Simulation summary

rev-vdW-DF2 gives V2Zr3S3Se7 (P3m1) a V/N of 22.0 Å³/atom.
MACE-MPA-0 (machine-learned potential) gives Ba2TlNbO6 (R-3) (+0.8% [0001] uniaxial strain) a V/N of 15.7 Å³/atom.
LAK predicts that TaTcIrAl (P-43m) has a V/N of 15.3 Å³/atom.
HSE12s predicts that Cu2SnTe3 (Imm2) has a V/N of 29.2 Å³/atom.
MACE-MPA-0 (machine-learned potential) predicts that Ta3Ti5 (R32) has a V/N of 17.8 Å³/atom.
hybrid DFT (HSE06) predicts that Cd8GaSi (P1) has a V/N of 22.0 Å³/atom.
DFT (r2SCAN) predicts that MnCr2SnSe6 (R3) has a V/N of 22.1 Å³/atom.
Experimentally, unstrained Ba3SnO (Pm-3m) has a volume of 32.34 Å³/atom (diffraction). PBE0-1/3 gives cubic antiperovskite Ba3SnO (ε_biax = +3.6% in the (110) plane) a V/N of 34.5 Å³/atom.
DFT (r2SCAN) gives Mg4Hg3S6Se (R3m) a V/N of 24.6 Å³/atom.
GFN1-xTB (tight binding) predicts that Ti3Nb2V2N7 (R3m) (P = 5 GPa) has a V/N of 8.2 Å³/atom.
DFT (PBEsol) predicts that TaNb2Mo8 (C2/m) (-1% biaxial strain in the (001) plane) has a V/N of 15.7 Å³/atom.
PET-OMat-S (machine-learned potential) gives Y2S2Te (P-3m1) a V/N of 26.7 Å³/atom.
r²SCAN+rVV10 predicts that Zn4AtI7 (Cm) has a V/N of 32.2 Å³/atom.
DFT (PBEsol) predicts that ordered Hf0.5Ti0.5Tl2Al3 (Fmm2) has a V/N of 20.2 Å³/atom.
DFT (PBEsol) gives Pt5Ni (P4/mmm) (spins antiparallel between neighbouring (001) planes) a V/N of 14.3 Å³/atom.
Measurements on Ru2B3 (P63/mmc) find a volume of 9.36 Å³/atom (diffraction). r²SCAN+rVV10 gives Ru2B3 (P6_3/mmc) a V/N of 9.3 Å³/atom.
Measurements on Nd2CuO4 (I4/mmm) at ambient pressure find a volume of 13.45 Å³/atom (20 K, diffraction). DFT (PBEsol) predicts that neodymium copper oxide (I4/mmm) (P = 6 GPa) has a V/N of 12.3 Å³/atom.
DFT (r2SCAN) gives PbSn2S3 (P-3m1) (-0.75% [1-100] uniaxial strain) a V/N of 25.2 Å³/atom.
DFT (PBEsol) predicts that CoPt7 (I4/mmm) has a V/N of 14.5 Å³/atom.
PET-MAD-S 1.6 (machine-learned potential) predicts that KInSe (Cmcm) has a V/N of 31.5 Å³/atom.
DFT (PBEsol) predicts that YMn2P2 (I4/mmm) has a V/N of 13.9 Å³/atom.
PET-MAD-S 1.6 (machine-learned potential) predicts that SrVAsO6 (P312) has a V/N of 12.6 Å³/atom.
DFT (PBEsol) predicts that B7NP6 (I-4m2) has a V/N of 10.7 Å³/atom.
DFT (r2SCAN) predicts that Cu2Si3 (P-3m1) has a V/N of 14.6 Å³/atom.
DFT (r2SCAN) gives MgZr3Pt2 (P4/mmm) a V/N of 19.4 Å³/atom.
DFT (LDA) gives TiSiC2 (P6_3mc) a V/N of 11.3 Å³/atom.
PET-OMAD-S (machine-learned potential) gives Zr6C3N (C2) a V/N of 15.1 Å³/atom.
r²SCAN+rVV10 predicts that Ge3C2 (I-4m2) (P = 6 GPa) has a V/N of 13.3 Å³/atom.
DFT (r2SCAN) predicts that WNi7 (P-6m2) has a V/N of 11.1 Å³/atom.
rigid-ion Morse (force field) predicts that strontium orthogermanate (Fddd) (+0.8% [100] uniaxial strain) has a V/N of 16.7 Å³/atom.
r²SCAN+D3(BJ) predicts that SnGe2SSe5 (Cm) (ε_biax = +1.6% in the (001) plane) has a V/N of 24.0 Å³/atom.
r²SCAN+D3(BJ) gives C2HgN2Se2 (C2/m) (P = 0.5 GPa) a V/N of 20.7 Å³/atom.